First-principles data

| Crystal | Space group | Case | Theory | Volume [Å³/atom] | measured |
|---|---|---|---|---|---|
| hexagonal MoSb | P-6m2 | - | DFT-r2SCAN | 19.7 | - |
| CuAu-ordered Ga0.5Al0.5N | - | +0.5% (001) biaxial strain | r2SCAN+rVV10 | 10.9 | - |
| hexagonal TiWAlC | P63mc | - | DFT-PBE | 13.5 | - |
| cubic ordered Zn0.75Cd0.25S | P-43m | - | DFT-PBEsol | 20.5 | - |
| beta-Sn | I41/amd | +3% (001) biaxial strain | DFT-PBEsol | 28.0 | unstrained Sn (I41/amd): volume 27.05 Å³/atom (diffraction) |
| C40 VSi2 | P6222 | - | DFT (LDA) | 12.2 | volume 12.82 Å³/atom (diffraction) |
| B2 CoAl | Pm-3m | - | DFT-r2SCAN | 11.3 | - |
| wurtzite BeTe | - | - | PET-OMat-S (machine-learned potential) | 22.7 | - |
| BaMg2Sb2 | P-3m1 | at 4.5 GPa | DFT-PBEsol | 28.8 | BaMg2Sb2 (P-3m1) at ambient pressure: volume 31.92 Å³/atom (diffraction) |
| T2-MgAl2C2 | P-3m1 | -0.8% (11-20) biaxial strain | PET-OMat-S (machine-learned potential) | 11.4 | unstrained MgAl2C2 (P-3m1): volume 11.49 Å³/atom (298 K, diffraction) |
| body-centered cubic K | - | -1% axial strain in the [110] direction | DFT-r2SCAN | 77.3 | unstrained K (Im-3m): volume 72.23 Å³/atom (78 K, diffraction) |
| lithium niobite (LiNbO2) | - | -0.75% (0001) biaxial strain | PET-MAD-S 1.6 (machine-learned potential) | 9.4 | unstrained LiNbO2 (P63/mmc): volume 9.66 Å³/atom (diffraction) |
| rock-salt TiC | Fm-3m | - | DFT-PBEsol | 9.9 | volume 10.13 Å³/atom (diffraction) |
| CaF2 | Fm-3m | -0.5% biaxial strain in the (001) plane | DFT-PBEsol | 13.2 | unstrained CaF2 (Fm-3m): volume 13.59 Å³/atom (298 K, diffraction) |
| trigonal MgLi2O2 | P-3m1 | - | DFT (LDA) | 8.2 | - |
| fluorite-type CoSi2 | Fm-3m | - | DFT-PBEsol | 12.5 | volume 12.87 Å³/atom (diffraction) |
| alpha-B | - | - | PBE+D3 | 7.2 | volume 7.32 Å³/atom (diffraction) |
| Li3Au | Fm-3m | - | DFT-PBEsol | 15.0 | volume 15.64 Å³/atom (diffraction) |
| tetragonal LaRu2Ge2 | I4/mmm | - | PET-MAD-S 1.6 (machine-learned potential) | 18.9 | - |
| ZnO | - | -1% (0001) biaxial strain | AM05 | 11.8 | unstrained ZnO (P63mc): volume 11.80 Å³/atom (diffraction) |
| alpha-Ca | - | - | DFT-PBEsol | 40.6 | volume 43.93 Å³/atom (298 K, diffraction) |
| GaAs | - | at p = 1.5 GPa | Tersoff (force field) | 22.1 | GaAs (F-43m) at ambient pressure: volume 22.59 Å³/atom (diffraction) |
| villiaumite (NaF) | - | -2% axial strain in the [110] direction | r2SCAN+D4 | 11.8 | unstrained NaF (Fm-3m): volume 12.44 Å³/atom (303 K, diffraction) |
| trigonal Nb2Mo | P-3m1 | - | DFT-PBEsol | 16.6 | - |